Computed values

Calculations on rhombohedral Zn3InAlSe6 [R3, #146] (under biaxial strain of +1.5% in the (0001) plane) with GGA-PBEsol yield a strong-absorption edge at α = 10 × 10⁴ cm⁻¹ of 2.719 eV, a reflectivity at 589 nm of 26.50 %, a refractive index at 589 nm of 3.107, an imaginary part of the refractive index at 589 nm of 0.205, a refractive index at 193 nm of 1.963 and an imaginary part of the refractive index at 193 nm of 2.300.
With MACE-MPA-0 (machine-learned potential), we obtain for rhombohedral Sc6WO12 [R-3, #148] an atomic volume of 11.7 Å³ per atom. When it is measured, the volume is 11.64 Å³/atom (diffraction).
With SCAN+rVV10, we obtain for double perovskite Ba2YSbO6 [Fm-3m, #225] a conduction-band effective mass of 0.42 m_e.
Calculations on hexagonal lithium aluminate [P6_3/mmc, #194] (at a pressure of 12 GPa) with GLLB-SC yield a conduction-band effective mass of 0.59 m_e.
With GGA-PBEsol, we obtain for monoclinic La2V2Si3 [C2/m, #12] an atomic volume of 21.5 Å³ per atom.
With GGA-PBEsol, we obtain for Ba2Ag2ZnO2S2 [I4/mmm] an elastic stiffness coefficient c13 of 50.93 GPa, an elastic stiffness coefficient c33 of 89.62 GPa, an elastic stiffness coefficient c44 of 42.69 GPa, an isotropic Poisson ratio (VRH) of 0.280, a polycrystalline P-wave velocity of 4.436 km/s and an aggregate shear-wave velocity V_S of 2.452 km/s.
Calculations on orthorhombic CaY2Au2AgIn3 [Ima2, #46] with r²SCAN yield an atomic volume of 23.1 Å³ per atom.
With PET-OMat-S (machine-learned potential), we obtain for β-manganese pyrovanadate [C2/m, #12] (under biaxial strain of -2.4% in the (001) plane) an atomic volume of 13.1 Å³ per atom. As measured, unstrained Mn2V2O7 (C2/m) has a volume of 12.85 Å³/atom (diffraction).
Calculations on tetragonal MgAg2GeS4 [I-42m, #121] with HSE yield a formation energy per atom of -0.62 eV/atom.
With GGA-PBEsol, we obtain for cubic Au2Si [Fm-3m, #225] an elastic stiffness coefficient c44 of 31.87 GPa, an isotropic Poisson ratio (VRH) of 0.394, a polycrystalline P-wave velocity of 3.705 km/s, an aggregate shear-wave velocity V_S of 1.550 km/s and a Debye temperature from elastic constants of 200.0 K.
Calculations on Co3Pb2Al [I4/mmm] with PET-OMat-S (machine-learned potential) yield an atomic volume of 15.9 Å³ per atom.
With r²SCAN, we obtain for monoclinic ordered W0.75Mo0.25Ge0.5Si1.5 [Pm, #6] (ε_[010] = +2%, uniaxial) a unit-cell edge length a of 4.551 Å, a length of lattice vector b of 4.673 Å, a length of lattice vector c of 7.914 Å, a volumetric mass density of 9.482 g/cm3, an average nearest-neighbor distance of 2.584 Å and a min. Mo–1NN distance of 2.592 Å.
With GGA-PBEsol, we obtain for rhombohedral ordered Mg0.5Cd0.5S0.5Se0.5 [R3m, #160] (ε_[0001] = -1.5%, uniaxial) a strain energy E_s of 1.103 meV atom⁻¹ and a σ (uniaxial, tension positive) of -0.918 GPa.
With GGA-PBEsol, we obtain for monoclinic C13H11Br2N2Sb [Cm, #8] (under biaxial strain of +1.6% in the (001) plane) a strain energy E_s of 0.191 meV atom⁻¹ and an average of the two in-plane principal stresses (tension taken as positive) of 0.114 GPa.
With rMS-RPBEl, we obtain for hexagonal Na2NiCuAs2 [P-6m2, #187] a calculated bandgap of 0.00 eV.
With r²SCAN, we obtain for Ba2SnGeO6 [P4/mmm] a formation energy per atom of -2.38 eV/atom.